Computed values

1. rhombohedral PbFe2ZrO6 [R3]: PBE (remark: doubtful) electron effective mass 7.78 m_e
2. Sn3GeS2Se6 [P-3m1]: PET-OMat-S+D3(BJ) (machine-learned potential) shear modulus (Hill average) 14.19 GPa, Young's modulus (Hill average) 36.53 GPa, elastic constant C11 99.26 GPa, elastic constant C12 33.25 GPa, elastic constant C13 19.68 GPa, elastic constant C33 17.27 GPa
3. In3Ag5O4 [C2/m], at 3 GPa: r2SCAN volume 18.1 Å³/atom
4. tetragonal HfO2, biaxially strained by -1% in the (001) plane: HSE06@PBE calculated band gap 6.45 eV [observed: HfO2 (phase not stated): band gap = 6.0 eV (gate dielectric)]
5. orthorhombic NiGe [Pnma], biaxially strained by +2% in the (010) plane: rev-vdW-DF2 density of states within about 0.2 eV of the Fermi level 0.351 states/eV per atom
6. cubic TiNbRu2 [Fm-3m]: PBE lowest optical phonon at the zone centre (negative if imaginary) 169.4 cm⁻¹
7. monoclinic ordered Rb0.5Li3.5CoO3 [C2/m]: PBE+U largest spin moment on one atom 2.570 μB
8. rhombohedral GaNbS4 [R-3m]: PBEsol formation energy -0.47 eV/atom
9. HfTi3O8 [C222], +0.75% uniaxial strain along [100]: GFN1-xTB (tight binding) energy relative to the unstrained cell 0.302 meV/atom, uniaxial stress, positive in tension 1.205 GPa
10. trigonal ordered Ge0.625Sn0.375 [P3m1], biaxially strained by -2% in the (11-20) plane: PBE density of states within about 0.2 eV of the Fermi level 0.074 states/eV per atom, energy relative to the unstrained cell 8.057 meV/atom, mean in-plane stress, positive in tension -2.217 GPa
11. orthorhombic NaFeAlF6 [Imma]: r2SCAN magnetic moment 0.00 μB/atom
12. rhombohedral ordered InGa0.5Al0.5O3 [R3]: PBE volume 11.2 Å³/atom
13. cubic Yb [Fm-3m]: PET-OMat-S (machine-learned potential) bulk modulus 45 GPa [observed: bulk modulus = 13.3 GPa (298 K)]
14. tetragonal ordered Hf0.5Zr0.5O2 [P-4m2], uniaxial strain ε = -3% along [001]: PBEsol lowest optical phonon at the zone centre (negative if imaginary) 119.0 cm⁻¹, mean electronic relative permittivity 5.439
15. Sr2CeSnO6 [P4/mmm]: HSE06 calculated smallest direct gap 4.526 eV
16. trigonal ordered Sn0.2Si0.8C [P3m1]: r2SCAN lowest optical phonon at the zone centre (negative if imaginary) 107.6 cm⁻¹
17. NbMoS3Se [P3m1]: GFN1-xTB (tight binding) density of states within about 0.2 eV of the Fermi level 0.753 states/eV per atom, elastic constant C11 117.8 GPa, elastic constant C12 38.94 GPa, elastic constant C13 12.32 GPa, elastic constant C33 100.4 GPa, elastic constant C44 -2.47 GPa
18. trigonal ordered Hg0.25Zn0.75Se0.5Te0.5 [P3m1], biaxially strained by +3% in the (0001) plane: PBE lattice constant a 4.410 Å, lattice constant c 13.96 Å, density 5.721 g/cm³, mean distance to the nearest neighbour 2.619 Å, shortest distance from Te to its first shell of neighbours 2.675 Å, longest distance from Te to its first shell of neighbours 2.820 Å
19. triclinic Cu2ZnSnSTe3 [P1]: PBEsol (remark: doubtful) density of states within about 0.2 eV of the Fermi level 0.046 states/eV per atom
20. zeta phase FeZn13: LDA (VWN) density of states within about 0.4 eV of the Fermi level 0.301 states/eV per atom
21. rhombohedral Cd2OSe [R-3m]: SevenNet-0 (machine-learned potential) volume 18.0 Å³/atom
22. rhombohedral LaBiAl2O6 [R32]: PBE calculated smallest direct gap 2.781 eV
23. TaNbRu6 [P4/mmm]: PET-OMat-S (machine-learned potential) shear modulus (Hill average) 114.8 GPa, Young's modulus (Hill average) 299.1 GPa, elastic constant C11 351.3 GPa, elastic constant C12 203.9 GPa, elastic constant C13 204.3 GPa, elastic constant C33 351.7 GPa
24. monoclinic ordered Ba0.5Sr0.5Ga2Te4 [C2]: PET-OMat-S (machine-learned potential) (remark: without LO-TO splitting) highest zone-center phonon 221 cm-1
25. orthorhombic ordered Ta0.5Nb0.5C [Pmma]: PBEsol volume 11.0 Å³/atom
26. tetragonal ordered In0.5Ga0.5P [P-4m2], lattice fixed to that of InGaAs2: revPBE+D3(BJ) (remark: without LO-TO splitting) highest zone-center phonon 297 cm-1 [observed: unstrained In0.5Ga0.5P (alloy, F-43m): highest zone-centre phonon = 372 cm⁻¹ (infrared transmission)]
27. graphite (C) [P63/mmc], +1% biaxial strain in the (0001) plane, other dimensions held: GFN1-xTB (tight binding) lowest optical phonon at the zone centre (negative if imaginary) 21.88 cm⁻¹
28. Cd2AsBr [P-6m2], on the lattice of Cd2AsI: PBE density of states within about 0.2 eV of the Fermi level 0.257 states/eV per atom, mean Fermi velocity 3.937 10⁵ m/s
29. CdTe, biaxially strained by -1% in the (110) plane: Stillinger-Weber (force field) (remark: without LO-TO splitting) highest zone-center phonon 172 cm-1 [observed: unstrained CdTe (F-43m): highest zone-centre phonon = 141 cm⁻¹ (Raman scattering)]
30. orthorhombic TiGeO4 [Cmmm], (100) plane strained biaxially by +2%, remaining dimensions unchanged: PBE mean distance to the nearest neighbour 1.954 Å, shortest distance from Ti to its first shell of neighbours 1.960 Å, longest distance from Ti to its first shell of neighbours 2.061 Å
31. Cr2WMoN4 [P3m1]: r2SCAN (remark: doubtful: it includes the strain energy of another functional's geometry) formation energy -0.45 eV/atom
32. TaMo3S8 [Imm2], -1.5% biaxial strain in the (010) plane: LDA density of states within about 0.4 eV of the Fermi level 0.280 states/eV per atom